Computed values

Crystal & Symmetry & System & Functional & Cell volume per atom [Å³ per atom] & expt. \\
\hline
β-silicon nitride & - & P63 before optimization & PET-OMAD-S (machine-learned potential) & 10 & volume 10.42 Å³/atom (diffraction) \\
Mg2SnGeN4 & Pc & -2% uniaxial strain along [001] & PET-MAD-S 1.6 (machine-learned potential) & 13 & - \\